Q: What does r²SCAN give for monoclinic As2 Cu2 O7 [C2/m, no. 12] (+0.8% uniaxial strain along [001])?
A: The largest single-site spin moment (m_max) is 0.705 Bohr magnetons, the ΔE vs. the undeformed cell is 0.133 meV atom⁻¹ and the axial stress under uniaxial loading (tensile positive) is 0.590 GPa.

Task: estimate the HSE result for Zr2NbRh2 [Immm] (on the lattice of Zr2NbCo2).
Answer: calculated energy band gap 0.00 eV

Q: What does EAM (force field) give for trigonal Al3 Ni2 Pt1 [P3m1, no. 156] (-0.5% biaxial strain in the (10-10) plane)?
A: The V/N is 14.2 Å3/atom.

Task: estimate the HSE06+D3(BJ) result for triclinic As2 F12 Zn1 [P1̄, no. 2] (at 4.5 GPa).
Answer: calculated energy band gap 7.02 eV

Task: estimate the rVV10 result for CO₂ phase III (+2.25% biaxial strain in the (010) plane).
Answer: min. optical phonon freq. at Γ (imag. as negative) 46.59 1/cm

Task: estimate the DFT-LDA result for Pd2BiTe [P-6m2] (+2.4% uniaxial strain along [1-100]).
Answer: DOS near EF (about ±0.2 eV) 0.530 states/eV per atom and mean Fermi speed 5.696 10⁵ m/s

Q: What does r2SCAN+rVV10 give for trigonal Pt1 S2 Se2 Ti1 [P3̄m1, no. 164] (-2.25% biaxial strain in the (11-20) plane)?
A: The strain component in the direction normal to (112̄0) is 0.978 %.

Q: What does rVV10 give for orthorhombic C₂H₆Cl₅SeTa [Cmc2₁, no. 36] (at 2 GPa)?
A: The V/N is 15.3 Å3/atom.

Q: What does HSE give for tetragonal Co1 Ge2 Ni2 Ti1 [P4mm, no. 99] (remark: without LO-TO splitting)?
A: The highest optical phonon frequency at Γ is 302 1/cm.

Task: estimate the r²SCAN result for cubic Np1 Sb1 [Fm3̄m, no. 225].
Answer: V/N 30.9 Å3/atom
Experiment gives it a volume of 30.58 Å³/atom (diffraction).

Q: What does GGA-PBEsol give for LaSm5IrSe2 [Amm2] (on the lattice of LaLu5IrSe2)?
A: The average nearest-neighbour interatomic distance is 2.904 Å and the average distance from the Sm site to the atoms in its nearest-neighbour shell is 2.955 Å.

Q: What does GGA-PBEsol give for Mn4N [Pm-3m] (+1.5% biaxial strain in the (110) plane) (remark: doubtful: the run may have ended in a false, metastable or unconverged electronic or spin state)?
A: The DOS near EF (about ±0.2 eV) is 0.989 states/eV per atom, the spin polarization near the Fermi level is 57.83 %, the largest single-site spin moment (m_max) is 3.139 Bohr magnetons, the E_MCA (positive: easy axis, negative: easy plane) is 0.021 meV atom⁻¹, the MAE density (easy axis if positive) is 0.327 MJ/m³ and the orbital moment of the most magnetic element is 0.024 Bohr magnetons.
In experiments on Mn4N (Pm-3m), the magnetic anisotropy constant is 0.22 MJ/m³ (uniaxial Ku, epitaxial (100) film on MgO(001) or SrTiO3(001), c/a 0.99, molecular beam epitaxy film). In experiments on unstrained Mn4N (ε, Pm-3m), the ordered moment is 3.85 μB (for Mn, 77 K, corner site Mn I (0,0,0), neutron diffraction).

Q: What does r²SCAN give for a sheet of HfTaS2Se2?
A: The a-axis length is 3.558 Å, the b is 6.187 Å, the average nearest-neighbour interatomic distance is 2.529 Å, the thickness between the outermost atoms is 3.273 Å, the distance from hafnium to the closest atom in its first coordination shell is 2.531 Å and the distance from hafnium to the furthest atom in its first coordination sphere is 2.658 Å.

Q: What does DD-PBE0 give for cubic Br3 K1 Yb1 [Pm3̄m, no. 221] (remark: 4f levels left out)?
A: The calculated minimum direct band gap is 6.739 eV.

Task: estimate the r²SCAN result for rhombohedral Ag3 Cu2 Ni1 Sn2 [R3m, no. 160] (at 4 GPa).
Answer: a-axis length 4.442 Å, cell length c 22.10 Å, density ρ 9.851 g cm⁻³, average nearest-neighbour interatomic distance 2.625 Å, distance from copper to the closest atom in its first coordination shell 2.567 Å and distance from copper to the furthest atom in its first coordination sphere 3.228 Å

Q: What does RPA@r2SCAN give for tetragonal H5 In1 K2 [P4/mmm, no. 123]?
A: The ΔHf is -0.06 eV per atom.

Task: estimate the rVV10 result for C4OS5 [Pc].
Answer: hole conductivity effective mass (directional harmonic mean) 1.911 m_e

Q: What does PET-OMat-S (machine-learned potential) give for monoclinic Ag3 Au2 Mg2 Pd5 [Cm, no. 8] (at 2.5 GPa)?
A: The V/N is 16.2 Å3/atom.

Task: estimate the EAM (force field) result for cubic Co1 Ta7 [Pm3̄, no. 200] (+1.5% biaxial strain in the (001) plane).
Answer: ΔE vs. the undeformed cell 7.388 meV atom⁻¹ and mean biaxial stress (tension positive) 4.361 GPa

Q: What does PET-OMat-S (machine-learned potential) give for orthorhombic Ca1 N2 Sn1 [Pmmn, no. 59] (remark: without LO-TO splitting)?
A: The highest optical phonon frequency at Γ is 699 1/cm.

Q: What does HSE give for rhombohedral ordered Mg₀.₂Cd₀.₄Hg₀.₄Te [R3m, no. 160]?
A: The a-axis length is 4.632 Å, the cell length c is 56.54 Å, the density ρ is 6.109 g cm⁻³ and the average nearest-neighbour interatomic distance is 2.828 Å.

Q: What does PET-OMat-S (machine-learned potential) give for orthorhombic Co1 Ge1 Mo1 [Pnma, no. 62]?
A: The arithmetic mean of the Voigt and Reuss shear moduli is 96.77 GPa, the Young's modulus E in the Hill approximation is 252.0 GPa, the νH is 0.302, the polycrystalline longitudinal elastic wave velocity vl is 6.037 km s⁻¹, the aggregate shear-wave velocity VS is 3.217 km s⁻¹ and the ΘD (elastic) is 449.7 K.

Task: estimate the PBEsol+DMFT result for rhombohedral Al1 Nb3 Ti1 W3 [R3, no. 146].
Answer: largest local d moment surviving at long times in the paramagnet 0.066 Bohr magnetons, max. d-shell μ_inst 1.727 Bohr magnetons and quasiparticle mass renormalization 1.061

Task: estimate the r2SCAN-L result for tetragonal Au2 In1 Zr3 [P4/mmm, no. 123] (+2% uniaxial strain along [001]) (remark: doubtful).
Answer: ΔE vs. the undeformed cell 1.581 meV atom⁻¹

Q: What does GGA-PBEsol give for trigonal Co3 Mn2 Zn1 [P3̄m1, no. 164]?
A: The V/N is 11.0 Å3/atom.

Q: What does PET-OMat-S (machine-learned potential) give for monoclinic Hf2 O7 V2 [C2/m, no. 12]?
A: The min. optical phonon freq. at Γ (imag. as negative) is -58.85 1/cm.

Task: estimate the GGA-PBEsol result for PbSnBi2 [I-42d].
Answer: calculated energy band gap 0.00 eV

Task: estimate the MACE-MPA-0+D3(BJ) (machine-learned potential) result for monoclinic Pt1 S1 Se3 Zr1 [Pm, no. 6].
Answer: bulk modulus B0 44 GPa

Task: estimate the DFT-LDA result for tetragonal Br5 Ir1 K2 [P4/mmm, no. 123].
Answer: DOS near EF (about ±0.2 eV) 0.496 states/eV per atom

Q: What does rev-vdW-DF2 give for beta-V₂O₅ (+2% biaxial strain in the (001) plane)?
A: The hole conductivity effective mass (directional harmonic mean) is 2.313 m_e, the ΔE vs. the undeformed cell is 6.673 meV atom⁻¹ and the mean biaxial stress (tension positive) is 4.677 GPa.

Task: estimate the TASK result for CClN [Imm2].
Answer: electron band mass 1.27 m_e

Task: estimate the GGA-PBEsol result for hexagonal Ni1 O3 Sr1 [P6₃mc, no. 186] (-2.25% biaxial strain in the (11-20) plane, other dimensions held).
Answer: ΔE vs. the undeformed cell 9.225 meV atom⁻¹ and mean biaxial stress (tension positive) -4.789 GPa